First-principles data

At the PBEsol level, KLiCu2Te2 in P-3m1 shows an atomic volume of 22.5 Å³/atom.

At the PBE level, Ca3Pb in Pm-3m shows an atomic volume of 32.8 Å³/atom.

According to CHGNet 0.3.0 (machine-learned potential), Ba2Ti2Co2As4O in I4/mmm (+1.2% equibiaxial strain in (001)) has an atomic volume of 20.4 Å³/atom.

At the LDA level, CuGaSeTe in I212121 shows an atomic volume of 23.4 Å³/atom.

According to PBE, CrGa4 in C2/m (-2% equibiaxial strain in (001)) has an atomic volume of 15.7 Å³/atom.

According to PET-OMat-S (machine-learned potential), ordered Sc0.5In0.5N in P4/mmm has an atomic volume of 12.3 Å³/atom.

At the PBE level, Sc2TaNbN4 in P3m1 (+2.4% biaxial strain in the (11-20) plane) shows an atomic volume of 11.3 Å³/atom.

Experimentally, ZnSiO3 (C2/c) has a volume of 11.05 Å³/atom (diffraction). At the PET-OMat-S (machine-learned potential) level, ilmenite-type ZnSiO3 in R-3 shows an atomic volume of 9.3 Å³/atom.

According to r²SCAN, Cs2ClBr in P4/mmm has an atomic volume of 38.0 Å³/atom.

At the PBEsol level, CuTlO2 in R-3m shows an atomic volume of 12.1 Å³/atom.

At the PBEsol level, KCuI3 in P63/mmc shows an atomic volume of 33.4 Å³/atom.

According to PBE, ScNbGe2 in Pmn21 has an atomic volume of 17.8 Å³/atom.

According to LAK, WMoSi4 in P2 (+1.5% biaxial strain in the (100) plane) has an atomic volume of 13.8 Å³/atom.

According to PBE, ordered W0.5Mo0.5O3 in Pmm2 has an atomic volume of 14.4 Å³/atom.

At the PET-OMat-S (machine-learned potential) level, ordered Sn0.25Si0.25Ge0.5 in P31m (-3% equibiaxial strain in (0001)) shows an atomic volume of 24.7 Å³/atom.

At the LDA level, LiInOTe in Pmm2 (-0.8% equibiaxial strain in (001)) shows an atomic volume of 20.1 Å³/atom.

At the PBE level, Hf2Ni2Al in P4/mbm shows an atomic volume of 16.1 Å³/atom.

According to PET-OMat-S+D3(BJ) (machine-learned potential), Hf2IrAgSn2 in R3m (+0.8% uniaxial strain along [1-100]) has an atomic volume of 21.5 Å³/atom.

At the MACE-MPA-0 (machine-learned potential) level, V3PdHg8 in P4/mmm shows an atomic volume of 19.9 Å³/atom.

According to PBEsol, Th3Tl5 in Cmcm has an atomic volume of 27.5 Å³/atom.

Measurements on Zr2Ni (I4/mcm) find a volume of 18.32 Å³/atom (diffraction). According to EAM (force field), C16 Zr2Ni in I4/mcm has an atomic volume of 17.8 Å³/atom.

As measured, Pd5In3 (Pbam) has a volume of 16.35 Å³/atom (diffraction). According to PET-OMat-S (machine-learned potential), Pd5In3 in Pbam has an atomic volume of 17.2 Å³/atom.

When Pd (Fm-3m) at ambient pressure is measured, the volume is 14.71 Å³/atom (diffraction). At the EAM (force field) level, Pd in Fm-3m (under 2.5 GPa pressure) shows an atomic volume of 14.5 Å³/atom.

At the PET-OMat-S+D3(BJ) (machine-learned potential) level, CsRb3H4 in Pm-3m (+1.5% uniaxial strain along [110]) shows an atomic volume of 27.9 Å³/atom.